Calculated properties

According to PET-MAD-S 1.6+D3(BJ) (machine-learned potential), triclinic Cl7ScSe (space group P1) has a B_0 of 11 GPa. At the PET-MAD-S 1.6 (machine-learned potential) level, orthorhombic Au5Pt3 (space group Cmmm) (remark: doubtful: it relaxed to a cell whose proportions differ from the given one's by over 8%) shows an average volume per atom of 16.8 A^3/atom. At the PBEsol level, Ge3Si (space group P21/m) (-1% biaxial strain in the (001) plane) (remark: without LO-TO splitting) shows a highest-frequency Γ mode without LO–TO splitting of 471 1/cm. At the HSE06 level, tetragonal Al4IrRh3 (space group P4/mmm) shows a softest optical mode frequency at q = 0 (negative if unstable) of 86.40 1/cm. At the Stillinger-Weber (force field) level, rhombohedral Hg7S2Te5 (space group R3m) (pressure: 1.5 GPa) shows an average volume per atom of 30.0 A^3/atom. According to AM05, tetragonal Ag2MgSe4Ti (space group I-4) has an average volume per atom of 25.5 A^3/atom. According to r²SCAN, hexagonal GaInN2Sc4 (space group P-6m2) has a formation energy per atom of -1.36 eV per atom. At the PBEsol level, monoclinic Fe4Ni3Pt (space group C2) (ε_[100] = +4.5%, uniaxial) shows a maximum first-shell Pt–neighbour separation r_max of 2.648 Å and an average lateral strain of -1.431 %. According to HSE06, triclinic As6Ge3Mg4P2Si (space group P1) (ε_[001] = -1.5%, uniaxial) has a calculated lowest direct bandgap of 1.977 eV. According to LDA, orthorhombic Ag2AlTe4Zn (space group Ama2) has a calculated band gap of 0.00 eV. According to SCAN+rVV10, rhombohedral AsCl3H4Pb (space group R3) has an average volume per atom of 19.7 A^3/atom. According to PBEsol+U, double perovskite CrNbO6Sr2 (spin-unpolarized) (remark: doubtful: it includes the strain energy of another functional's geometry) has an E − E(FM start) of 2968 meV per Cr atom. At the HSE06@PBE level, CdZnSSe (space group R3m) (on the lattice of MgZnSSe) shows a calculated lowest direct bandgap of 2.306 eV. Measurements on Cd0.5Zn0.5S0.5Se0.5 (wurtzite, P63mc) find a band gap of 2.43 eV (film, 300 K, optical transmission). According to HSE06+D3, beta-GaS (pressure: 1 GPa) has a relative volume change of -3.500 %. According to HSE03, tetragonal Fe4Ge2IrPd (space group P-4m2) (remark: doubtful: it relaxed to a cell whose proportions differ from the given one's by over 8%) has a density of states within about 0.2 eV of the Fermi energy of 0.371 states/eV per atom, a degree of spin polarisation around E_F of -18.43 % and a largest atomic spin magnetic moment of 3.241 μB. According to mBEEF, orthorhombic Al4As4BN (space group Imm2) has a calculated band gap of 0.00 eV. At the MACE-MPA-0 (machine-learned potential) level, tetragonal FeNi6Zr (space group P4/mmm) (remark: without LO-TO splitting) shows a highest-frequency Γ mode without LO–TO splitting of 251 1/cm. According to r²SCAN, tetragonal AlAu2GaTi2 (space group P-4m2) has a formation energy per atom of -0.50 eV per atom. According to r2SCAN+D3(BJ), triclinic Hf2S8SnZr (space group P1) (pressure: 0.5 GPa) has a calculated lowest direct bandgap of 1.094 eV. At the PET-OMat-S (machine-learned potential) level, orthorhombic Ge2PbSi (space group Amm2) (remark: without LO-TO splitting) shows a highest-frequency Γ mode without LO–TO splitting of 346 1/cm. According to MS1, FePd8 (space group I4/mmm) (no spin) has a density of states within about 0.4 eV of the Fermi energy of 1.471 states/eV per atom. According to LDA (VWN), monoclinic MgNiRh6 (space group C2/m) (remark: doubtful: the average over energy may be far from the value at the Fermi level itself, and can even change the other way) has a density of states within about 0.2 eV of the Fermi energy of 1.267 states/eV per atom. According to r²SCAN, Fe2Si (space group P-3m1) (+0.8% uniaxial strain along [0001]) (remark: doubtful) has a net magnetization of 0.66 Bohr magnetons per atom. According to r²SCAN, tetragonal BiGaSn (space group I4mm) has a density of states within about 0.2 eV of the Fermi energy of 0.481 states/eV per atom and an average band velocity magnitude at E_F of 11.39 10⁵ m/s. At the PET-OMat-S (machine-learned potential) level, tetragonal AgBa2CoN (space group P4/mmm) shows a formation energy per atom of -0.35 eV per atom. At the MACE-MPA-0 (machine-learned potential) level, cubic FeMn7 (space group Fm-3m) shows a softest optical mode frequency at q = 0 (negative if unstable) of -52.70 1/cm. At the r²SCAN level, hexagonal GdPdSn (space group P-62m) (cell parameters taken from GdPdAl) shows a calculated band gap of 0.00 eV. According to r²SCAN, triclinic Al2Ge4La2Sr (space group P-1) (ordered P-1 structure) has a ρ of 5.574 g/cm³, a ⟨d_NN⟩ of 2.731 Å, a unit-cell edge length a of 6.311 Å, a lattice parameter b of 8.593 Å and a unit-cell edge length c of 8.980 Å. At the PET-OMat-S (machine-learned potential) level, orthorhombic GeNbSiZr (space group Pmmm) (under biaxial strain of -0.5% in the (100) plane) shows an average volume per atom of 17.6 A^3/atom. At the HSE06 level, monoclinic ordered Ga0.4In0.6N (space group C2/m) shows a ρ of 8.128 g/cm³, a ⟨d_NN⟩ of 2.138 Å, a unit-cell edge length a of 9.927 Å, a lattice parameter b of 4.523 Å, a unit-cell edge length c of 7.035 Å and an angle β between the conventional lattice vectors a and c of 134.2 °. At the PBEsol+DMFT level, monoclinic ordered CrBr3.5Cl0.5 (space group Cm) (cell parameters taken from Mo2Br7Cl) shows a calculated band gap of 0.00 eV. According to DSH, trigonal CdCuNaS2 (space group P3m1) (pressure: 1.5 GPa) has a calculated lowest direct bandgap of 1.992 eV.